First-principles data

BiMoN3 (space group Cmcm) was studied in DFT (r2SCAN), where its mean electron effective mass equals 0.36 m_e.

CuGePS (space group R3m) was studied in SevenNet-0 (machine-learned potential), where its formation energy equals -0.21 eV/atom.

Within DFT (r2SCAN), monoclinic Ba₂SnF₈ (space group C2/m, monoclinic) is found to have a mean electron effective mass of 0.75 m_e.

tetragonal CaIr₂SiGe (space group I4mm, tetragonal) was studied in hybrid DFT (HSE06), where its density of states within about 0.2 eV of the Fermi level equals 0.213 states/eV per atom, its shear modulus (Hill average) equals 91.31 GPa, its Young's modulus (Hill average) equals 225.9 GPa, its elastic constant C11 equals 292.1 GPa, its elastic constant C12 equals 103.8 GPa and its elastic constant C13 equals 75.21 GPa.

orthorhombic HgZn₃SeTe₃ (space group Pmm2, orthorhombic) was studied in DFT (LDA), where its bulk modulus equals 55 GPa.

Within DFT-PBEsol, trigonal BaSrAg₂As₂ (space group P3̄m1, trigonal) is found to have a shear modulus (Hill average) of 34.22 GPa, a Young's modulus (Hill average) of 84.85 GPa, an elastic constant C11 of 126.2 GPa, an elastic constant C12 of 42.44 GPa, an elastic constant C13 of 28.60 GPa and an elastic constant C33 of 66.41 GPa.

Within AM05, trigonal VMn₃Ge₂C₂ (space group P3m1, trigonal) is found to have a density of states within about 0.2 eV of the Fermi level of 0.568 states/eV per atom, a spin polarisation near the Fermi level of -32.54 % and a largest spin moment on one atom of 1.912 μB.

Within DFT-PBEsol, rhombohedral In₂Al₅As₄P₃ (space group R3m, rhombohedral) (+1% biaxial strain in the (0001) plane) is found to have a volume of 23.5 Å³/atom.

tetragonal K₂TeBr₄I₂ (space group I4/mmm, tetragonal) was studied in DFT (LDA) (remark: doubtful: it includes the strain energy of another functional's geometry), where its formation energy equals -1.19 eV/atom.

Within DFT-PBEsol, TaTiB4 (space group P6/mmm) is found to have a volume of 8.7 Å³/atom.

Within DFT-PBEsol, rhombohedral Na₃Ag₃Sb₂ (space group R3̄m, rhombohedral) (+1% uniaxial strain along [0001]) is found to have a calculated band gap of 0.15 eV.

2H-tungsten(IV) selenide (-3% uniaxial strain along [11-20]) was studied in MS-PBEl, where its calculated smallest direct gap equals 1.662 eV. Experimentally, unstrained WSe2 (P63/mmc) has a smallest direct gap of 1.62 eV (spectroscopic ellipsometry).